DFT results

DFT-PBEsol gives anticotunnite magnesium silicide a DOS within ~0.4 eV of EF of 0.228 states/eV per atom.
optPBE-vdW predicts that an Au dopant on a P site (AuP) in Ag3PSe4 (space group Pmn21, #31) (1 out of 4) (remark: doubtful: it includes the strain energy of another functional's geometry) has a substitutional energy of 1.56 eV.
optB88-vdW gives BaInP (space group P4/nmm, #129) a DOS within ~0.4 eV of EF of 0.332 states/eV per atom.
DFT-HSE06 gives a P dopant on an O site (PO) (5-fold site) in paraelectric barium monoaluminate (1 out of 24) a calculated maximum bandgap in the neighbourhood of the Fermi energy of 2.790 eV, a calculated highest occupied to lowest unoccupied eigenvalue gap of 1.089 eV, a total magnetic moment per cell of 1 μ_B and a largest single-site spin moment (m_max) of 0.343 μ_B. Measurements on BaAl2O4 (P63) find an optical gap of 6.5 eV (roughly, at 10 K, by ultraviolet excitation spectroscopy, on a powder).
DFT-r2SCAN gives a neutral Sb-on-Pd antisite (site 3 of 5) in Pd12Au3Sb (space group P4/mmm) (32-atom cell) a mean outward displacement of first-shell atoms from the defect site of 0.002 Å and a greatest distance moved by any host atom of 0.040 Å.
DFT (LDA) predicts that the (10-10) surface of FePt5 (space group P-62m, #189) (d_slab = 8.2 Å) has a DOS within ~0.2 eV of EF of 1.490 states/eV per atom, a spin polarisation in the vicinity of the Fermi level of 3.63 % and a largest single-site spin moment (m_max) of 3.079 μ_B.
DFT-r2SCAN gives Pt substituting for Ir in Ir2Ni8Zn (space group C2/m) (1 in 6) a DOS within ~0.4 eV of EF of 1.471 states/eV per atom.
DFT-r2SCAN gives BaTiPN (space group P4/nmm, #129) a lattice parameter a of 4.238 Å, a c lattice constant of 9.041 Å, a mass density of 4.709 g/cm3, a mean nearest-neighbour (NN) spacing of 2.417 Å, an avg. NN distance (N) of 2.176 Å and an avg. NN distance (P) of 2.318 Å.